r²SCAN+rVV10 predicts that haydeeite (Cu3Mg(OH)6Cl2) has an atomic volume of 10.6 Å³/atom. In the lab, Cu3Mg(OH)6Cl2 (P-3m1) shows a volume of 10.88 Å³/atom (293 K, diffraction).

r²SCAN gives AuGa2 (Fm-3m) an atomic volume of 18.9 Å³/atom. Experiment gives AuGa2 (Fm-3m) a volume of 18.57 Å³/atom (diffraction).

HSEsol predicts that Sr(N3)2 (Fddd) has an E_f of -0.18 eV/atom. Experiment gives it a formation enthalpy of 8.8 kJ/mol (298 K).

vdW-DF3-opt2 predicts that NaBrO3 (P2_13) has an atomic volume of 14.8 Å³/atom. In experiments on NaBrO3 (P213), the volume is 15.09 Å³/atom (diffraction).

r²SCAN+U predicts that K3Mo10O30 (C2/m) has a lattice parameter along the a axis of 18.500 Å, a unit cell dimension b of 7.549 Å, a unit-cell parameter c of 10.012 Å and an angle β between lattice vectors a and c of 118.80 °.

DFT-LDA gives pyrochlore AgSbO3 an E_f of -1.18 eV/atom.

optB86b-vdW gives Mn3O4 (I4_1/amd) an atomic volume of 11.0 Å³/atom. In experiments on it, the volume is 11.16 Å³/atom (diffraction).

r²SCAN+D3 gives rocksalt KI a highest Γ-point phonon frequency including LO-TO splitting of 142 cm⁻¹ and a zone-centre longitudinal optic mode frequency of 142 cm⁻¹. When it is measured, the zone-centre LO phonon is 142 cm⁻¹ (NaCl structure, 95 K, inelastic neutron scattering).

SCAN predicts that hauerite (MnS2) (Pa-3) has a lattice parameter along the a axis of 6.039 Å. Measurements on it find a = 6.083 Å (diffraction).

HSE gives hexagonal Na3Sb a lattice parameter along the a axis of 5.348 Å and a unit-cell parameter c of 9.459 Å. As measured, it has a = 5.366 Å.

SCAN gives A7 Sb a shear modulus of a randomly oriented polycrystal of 31.4 GPa, an orientation-averaged Young's modulus of 78.2 GPa, a polycrystalline Poisson's ratio ν of 0.246, an elastic modulus C11 of 114 GPa, an elastic modulus C12 of 25.4 GPa and an elastic modulus C13 of 36.3 GPa. In the lab, Sb (R-3m) shows a shear modulus of 19 GPa, a Young's modulus of 77.9 GPa (as-cast), a Poisson's ratio of 0.33 (293 K), a C11 of 101.3 GPa (single crystal, 295 K), a C12 of 32.2 GPa (α-As type) and a C13 of 26.1 GPa (trigonal, single crystal, 298 K, adiabatic).

r²SCAN0 gives C (Fd-3m) a lattice parameter along the a axis of 3.540 Å. Experimentally, it has a = 3.567 Å (diamond, 298 K, recovered after high-pressure laser heating, powder XRD).

HSEsol gives srebrodolskite (Ca2Fe2O5) a K0 of 146 GPa.

RPBE predicts that type-a KCuF3 (remark: in its own antiferromagnetic order) has a magnetization M of 0.00 μB/atom.

HSE predicts that Cs2CdSn3Se8 (P2_12_12_1) has a computed smallest direct gap of 2.35 eV. As measured, it has a band gap of 2.16 eV (orthorhombic).

r²SCAN gives BaZnF4 (Cmc2_1) an electronic contribution to the dielectric constant of 2.40.